formula & symmetry & system & functional & remark & result & experiment \\
\hline
high cristobalite (SiO$_{2}$) & - & +2.4% uniaxial strain along [001] & PBE+D3(BJ) & - & ΔE vs. the undeformed cell 2.484 meV per atom; stress along the uniaxial loading direction (positive for tension) 2.058 GPa & - \\
Ni3CuAl4 & P4/mmm & - & DFT-PBEsol & - & lattice parameter along the a axis 4.063 angstrom; lattice parameter c 5.812 angstrom; ρ$_{calc}$ 6.016 g cm⁻³; average nearest-neighbor distance ⟨d$_{NN}$⟩ 2.489 angstrom; shortest bond length from Cu to its first coordination sphere 2.516 angstrom; maximum first-shell Cu–neighbour separation r$_{max}$ 2.516 angstrom & - \\
ordered Rb$_{0.5}$Na$_{0.5}$LiCl$_{3}$ & P4/mmm & at 4.5 GPa & PET-OMat-S (machine-learned potential) & - & atomic volume 20.6 Å³/atom & - \\
CdZnSSe & P3m1 & - & HSE06@PBE & - & computed smallest direct gap 1.829 eV & Cd0.5Zn0.5S0.5Se0.5 (wurtzite, P63mc): band gap = 2.45 eV (film, 300 K, optical transmission) \\
ordered Ge$_{0.2}$Si$_{0.8}$C & Cm & on the lattice of SnSi4C5 & HSE06@PBE & - & computed smallest direct gap 2.954 eV & - \\
Al$_{2}$Ga$_{3}$InN$_{6}$ & P3m1 & +2.25% biaxial strain in the (0001) plane & DFT-PBE & - & computed smallest direct gap 1.097 eV & - \\
BaLaCo2O6 & P4/mmm & +2% biaxial strain in the (001) plane & DFT-PBEsol & doubtful & net magnetic moment μ 0.43 μB per atom & unstrained Ba0.5La0.5CoO3 (P4/mmm): saturation moment per atom = 0.4 μB (5 K, SQUID magnetometry) \\
monoclinic LaTaO4 & P21/c & - & r2SCAN+rVV10 & doubtful: it includes the strain energy of another functional's geometry & formation enthalpy -3.61 eV/atom & - \\
Li$_{3}$Na$_{3}$Cl$_{4}$I$_{2}$ & P2/m & - & HSE06@PBE & - & computed band gap 3.97 eV & - \\
CrBO$_{3}$ & R$\bar{3}$c & - & DFT (LDA) & doubtful: it includes the strain energy of another functional's geometry & formation enthalpy -2.53 eV/atom & - \\
TiSeTe & - & two-dimensional crystal & DFT-PBEsol & - & in-plane ⟨Y$_{2D}$⟩ 23.02 N/m & - \\
ZrPbO$_{2}$Se & P4/mmm & at 5 GPa & PET-OMat-S (machine-learned potential) & - & lowest Γ-point phonon frequency excluding acoustic modes (imaginary reported as negative) -194.8 cm⁻¹ & - \\
Zr$_{2}$Hf$_{5}$C$_{7}$ & C2/m & -1% biaxial strain in the (100) plane & DFT-PBEsol & - & maximum first-shell Zr–neighbour separation r$_{max}$ 2.319 angstrom; strain along the (100) plane normal 0.565 % & - \\
Nb$_{2}$TiN$_{3}$ & I4/mmm & -2% uniaxial strain along [110] & DFT-PBE & - & ⟨ε$_{⊥}$⟩ 0.330 % & - \\
rock-salt SnTe & - & - & optB88-vdW & - & atomic volume 33.9 Å³/atom & volume = 31.55 Å³/atom (diffraction) \\
HfS3 & P21/m & +1.5% biaxial strain in the (001) plane & PBE+D3(BJ) & without LO-TO splitting & top zone-centre optical mode 511 cm⁻¹ & unstrained HfS3 (P21/m): highest zone-centre phonon = 527 cm⁻¹ (298 K, Ag mode, Raman) \\
ordered PdSi$_{0.5}$Ge$_{0.5}$ & P2$_{1}$ & - & DFT-r2SCAN & doubtful: it relaxed to a cell whose proportions differ from the given one's by over 8% & computed band gap 0.00 eV & - \\
Ti$_{2}$CN & R$\bar{3}$m & - & DFT (LDA) & - & formation enthalpy -1.59 eV/atom & - \\
ordered Sn$_{0.25}$Si$_{0.75}$C & Amm2 & +1.6% uniaxial strain along [100] & SevenNet-l3i5 (machine-learned potential) & - & lowest Γ-point phonon frequency excluding acoustic modes (imaginary reported as negative) 152.3 cm⁻¹ & - \\
ordered ZnS$_{0.5}$Se$_{0.5}$ & P3m1 & - & DFT-PBE & - & C$_{33}$ 122.9 GPa; C$_{44}$ 24.43 GPa; Poisson's ratio (Hill) 0.297; longitudinal acoustic velocity (polycrystalline average) 4.704 km s⁻¹; transverse acoustic velocity v$_{T}$ in polycrystalline form 2.526 km s⁻¹; Debye temperature from elastic constants 300.2 K & - \\
InNbC2 & P63mc & +2.4% biaxial strain in the (11-20) plane & DFT-PBEsol & - & computed band gap 0.44 eV & - \\
4H-SiC & - & started as P63mc & GFN1-xTB (tight binding) & - & atomic volume 11.3 Å³/atom & SiC (R3m): volume = 10.36 Å³/atom (diffraction) \\
GaIn$_{2}$SbAs$_{4}$ & I$\bar{4}$ & - & DFT-PBEsol & - & formation enthalpy 0.00 eV/atom & - \\
Mg3Se2S & Imm2 & - & PET-OMAD-S (machine-learned potential) & - & atomic volume 24.9 Å³/atom & - \\